Simulation summary

## SmNi₂P₂ (space group Fmmm, orthorhombic), +3% biaxial strain in the (001) plane, other dimensions held
HSE06 results
net magnetic moment μ: 0.0 μ_B/atom

## TaMnIrNi (space group Pmmm, orthorhombic), on the lattice of VMnIrNi
PBEsol results
net magnetic moment μ: 0.3 μ_B/atom

## GeCu₂O₄ (space group C2/c, monoclinic)
HSE06 results
net magnetic moment μ: 0.0 μ_B/atom

## B2 CoFe (space group Pm-3m, cubic), -3% biaxial strain in the (111) plane, other dimensions held
PBEsol results
net magnetic moment μ: 2.2 μ_B/atom
expt.: unstrained CoFe (CsCl type (B2), Pm-3m): saturation moment per atom = 2.35 μB (atomically ordered)

## BaIrSiO6 (space group P312)
r²SCAN results
net magnetic moment μ: 0.3 μ_B/atom

## Fe₃Si (space group Fm-3m, cubic), -3.6% uniaxial strain along [110], other dimensions held
r²SCAN results
net magnetic moment μ: 1.6 μ_B/atom
expt.: unstrained Fe3Si (Fm-3m): saturation moment per atom = 1.2 μB (saturation magnetization)

## CoPt₂Ni₂ (space group I4mm, tetragonal)
LDA results
net magnetic moment μ: 0.7 μ_B/atom

## Ni₂PdO₄ (space group Cmmm, orthorhombic)
LDA results
net magnetic moment μ: 0.0 μ_B/atom